trigonal Se (P3_221) (+1% (0001) biaxial strain) was studied in r²SCAN+D3(BJ), where its calculated band gap equals 1.18 eV. In the lab, unstrained Se (hexagonal selenium, P3121) shows a band gap of 1.8 eV (quoted experimental value).